Calculated properties

When TlSbS2 (P-1) is measured, the smallest direct gap is 1.69 eV (300 K, reflectivity). With r2SCAN+D4, we obtain for weissbergite (TlSbS2) a calculated direct band gap of 1.67 eV. Experiment gives CsSmGeSe4 (P212121) a band gap of 2.2 eV. With B3LYP, we obtain for CsSmGeSe4 (#19) (remark: 4f levels left out) a calculated direct band gap of 2.93 eV.